Calculated properties

r²SCAN predicts that Fe as a dilute alloying solute in orthorhombic AuTa<sub>5</sub> (space group #65) has a dissolution energy of iron of -0.08 eV, an enthalpy of solution of Fe at saturation of 0.09 eV and a relaxation volume of the Fe solute of -4.9 Å^3. GGA-PBEsol predicts that the tetragonal Ga<sub>2</sub>Pt<sub>4</sub>Ca(111) surface (space group #136) has a surface energy σ of 1.53 J/m2. r²SCAN predicts that tetragonal Pd<sub>8</sub>Hf (space group #139) has a density of 12.40 g cm⁻³, an energy above the convex hull of competing phases of -17 meV per atom, a cohesive energy of 4.80 eV/atom and a density of states at the Fermi level of 0.82 per eV per atom. HSE predicts that Mn5O8 (space group C2/m) has a highest magnetic moment on any atom of 4.13 μB, a magnetization of 0.00 T and an energy of the lowest non-ferromagnetic order relative to the ferromagnetic state of -17 meV per magnetic atom. As measured, it has an ordered moment of 2.4 μB (for Mn, 9 K, neutron powder diffraction). HSE gives monoclinic PtMnO<sub>4</sub> (space group #14) a theoretical bandgap energy of 1.62 eV. r²SCAN predicts that the tetragonal Ta<sub>7</sub>AuBa<sub>8</sub>O<sub>16</sub>N<sub>8</sub>(010) surface (space group #99) has a surface energy σ of 1.01 J/m2. r2SCANh gives tetragonal InBe<sub>16</sub>Ge<sub>15</sub>As<sub>32</sub> (space group #81) a net magnetic moment μ of 0.00 μB/atom. G0W0 from r2SCAN gives CdBeS2 (space group I-42d) a theoretical G₀W₀ quasiparticle band gap of 4.00 eV. the study of a defect in DD-RSH-CAM (with r2SCAN's lattice and size correction) gives Zn incorporated on the Si sublattice in 8H-SiC a DD-RSH-CAM donor ionization energy of 2.55 eV, a defect acceptor ionization energy E<sub>A</sub> − E<sub>V</sub> from DD-RSH-CAM of 1.09 eV and a deepest defect level from the nearest band edge (DD-RSH-CAM) of 1.24 eV. RPBE predicts that the orthorhombic Nb<sub>4</sub>PTe<sub>4</sub>(210) surface (space group #55) (slab: large) has a DFT (RPBE) adsorption energy for H* of 0.71 eV, a DFT (RPBE) adsorption energy for N* of 1.33 eV and a RPBE adsorption energy difference E<sub>ads</sub>(H) − E<sub>ads</sub>(N) of -0.62 eV. r²SCAN predicts that the monoclinic Sn<sub>2</sub>Zn<sub>2</sub>AsP<sub>3</sub>(100) surface (space group #5) (remark: may be polar) has a surface energy σ of 1.00 J/m2. r²SCAN gives cubic AlCu<sub>3</sub>S<sub>4</sub> (space group #215) a shear modulus of elasticity of 28 GPa and a Young's modulus E of 77 GPa. r2SCAN+rVV10 gives the orthorhombic RbGe<sub>3</sub>As<sub>3</sub>(001) surface (space group #62) an electron affinity E<sub>ea</sub> calculated with a semilocal XC functional of 1.74 eV and a semilocal IP of 2.70 eV. GGA-PBEsol predicts that the rhombohedral Ag<sub>17</sub>Pt<sub>9</sub>As(10-11) surface (space group #160) has a surface energy σ of 1.19 J/m2. r2SCAN, against HSE06's band edges predicts that H at an interstitial site in cubic CdO (space group #225) has a formation energy of H_i⁺ at the VBM of -0.62 eV. r²SCAN predicts that DyPdAl (space group P-62m) (remark: 4f moments left out) has a net magnetic moment μ of 0.00 μB/atom. band alignment in G0W0 (on r2SCAN's bands) gives the orthorhombic InYO<sub>3</sub>(121) surface (remark: about 0.8 eV less on a face of like energy) an ionisation energy of the most stable surface (G₀W₀) of 7.93 eV and an electron affinity χ of the lowest-energy surface from G_0W_0 of 3.13 eV. r2SCAN+rVV10 predicts that the orthorhombic GaZnAgTe<sub>3</sub>(101) surface (space group #20) has a surface energy σ of 0.41 J/m2. r2SCAN+rVV10 gives rhombohedral NaAsS<sub>2</sub> (space group #148) a theoretical bandgap energy of 2.54 eV. Measurements on NaAsS2 (P21/c) find a band gap of 2.23 eV. r²SCAN predicts that the monoclinic Al<sub>12</sub>Sc<sub>11</sub>AcN<sub>24</sub>(13-1) surface (space group #6) has a surface energy σ of 1.56 J/m2. r²SCAN gives In6WO12 (space group R-3) a theoretical bandgap energy of 2.70 eV. r2SCANh gives tetragonal SnHgCuAgSe<sub>4</sub> (space group #82) a theoretical bandgap energy of 0.28 eV. r2SCANh gives Ag16Cd8ZrSi7S32 (space group Cm) a theoretical bandgap energy of 2.23 eV. r²SCAN predicts that TiNb4In (space group Cm) has a highest magnetic moment on any atom of 0.88 μB, a magnetization of 0.00 T, a magnitude of the spin polarisation P at the Fermi energy of 0.00 % and an energy of the lowest non-ferromagnetic order relative to the ferromagnetic state of -12 meV per magnetic atom.